## beryllium aluminum phosphide (BeAl₂P₂) [P6₃/mmc]
r²SCAN results
volume per atom: 17.0 Å³ per atom

## ordered Ba₂Al₀.₅In₀.₅SnSb [Pm]
PET-OMAD-S (machine-learned potential) results
volume per atom: 35.9 Å³ per atom

## KBa2O6Br [R-3]
GGA-PBEsol results
volume per atom: 14.9 Å³ per atom

## ordered PbS₀.₂₅Se₀.₇₅ [Cmmm]
r²SCAN results
volume per atom: 28.7 Å³ per atom

## sodium vanadium sulfide (NaVS₂) [R3m], [112̄0] axis strained uniaxially by +2%
SevenNet-0 (machine-learned potential) results
remark: not the ground state
volume per atom: 18.5 Å³ per atom
experimental value: unstrained NaVS2 (R3m): volume 16.98 Å³/atom (diffraction)

## BCsF₂H₂ [P1]
SevenNet-l3i5 (machine-learned potential) results
volume per atom: 18.7 Å³ per atom

## intermetallic W₂MoCo₃ [Pmm2]
PET-OMat-S (machine-learned potential) results
volume per atom: 13.3 Å³ per atom

## C7H6FN3O4S2 [P1]
r²SCAN+D3(BJ) results
remark: doubtful: the cell isn't fully relaxed
volume per atom: 10.9 Å³ per atom

## AuO₃Se [P2₁/m]
GGA-PBEsol results
volume per atom: 13.3 Å³ per atom

## Pb₂SSe₂Sn [P3̄m1]
mBEEF results
volume per atom: 27.8 Å³ per atom

## IrCo2PdGa4 [R-3m]
MACE-MPA-0 (machine-learned potential) results
volume per atom: 13.4 Å³ per atom

## Y2Pd3ZnSi4 [P-4m2]
vdW-DF3-opt1 results
volume per atom: 17.0 Å³ per atom

## As₂Bi₃La₆Sb [C2/m], biaxial ε∥ = -2%, (010) plane
PET-MAD-S 1.6 (machine-learned potential) results
volume per atom: 33.0 Å³ per atom

## In3PAs2 [P4/mmm]
r²SCAN results
volume per atom: 22.7 Å³ per atom

## niobium nickel arsenide (Nb₂NiAs) [P2₁/m]
PET-OMat-S (machine-learned potential) results
volume per atom: 15.7 Å³ per atom

## yttrium rhodium phosphide (YRh₂P₂) [P4/nmm]
GGA-PBEsol results
volume per atom: 15.5 Å³ per atom

## magnesium gallium telluride (MgGa₂Te₄) [Aem2]
r²SCAN results
volume per atom: 32.5 Å³ per atom

## Pt5Ni3 [P4/mmm], spins alternating (110) planes
GGA-PBEsol results
volume per atom: 13.3 Å³ per atom

## intermetallic NiZn₂Cu₅ [Pmmm]
PET-OMat-S (machine-learned potential) results
volume per atom: 12.2 Å³ per atom

## chalcopyrite zinc tin nitride [I4̄2d]
MACE-MPA-0 (machine-learned potential) results
volume per atom: 14.0 Å³ per atom

## barium platinum silicide (BaPtSi₃) [I4mm]
HSE results
volume per atom: 19.4 Å³ per atom

## fcc xenon [Fm3̄m]
r²SCAN+D3(BJ) results
volume per atom: 61.3 Å³ per atom

## CdAg4As2 [R-3m]
PET-OMAD-S (machine-learned potential) results
volume per atom: 18.1 Å³ per atom

## MgAgZn2Se4 [Ama2]
PET-OMat-S (machine-learned potential) results
volume per atom: 25.3 Å³ per atom

## lutetium cobalt gallium oxide (LuCoGaO₄) [Cm], at 6 GPa
HSE results
volume per atom: 11.6 Å³ per atom

## C₅Si₃Ti₂ [I4̄m2]
MACE-MPA-0 (machine-learned potential) results
volume per atom: 11.6 Å³ per atom

## intermetallic Sc₂AuAl [P4/mmm]
PET-MAD-S 1.6 (machine-learned potential) results
volume per atom: 19.4 Å³ per atom

## AgO₂TeTl₅ [P4/mmm]
MACE-MPA-0 (machine-learned potential) results
volume per atom: 30.8 Å³ per atom

## FeF4 [I-42m]
r²SCAN+D3(BJ) results
remark: doubtful: two programs disagree under rVV10
volume per atom: 12.8 Å³ per atom

## BaHg2Bi4 [Cmmm]
r²SCAN+D3(BJ) results
volume per atom: 31.7 Å³ per atom

## ScZn3AlO6 [R3m], -2.25% biaxial strain in the (11-20) plane
HSE results
volume per atom: 11.0 Å³ per atom

## cesium aluminum hydride (Cs₂AlH₅) [P4/mmm]
GGA-PBEsol results
volume per atom: 18.9 Å³ per atom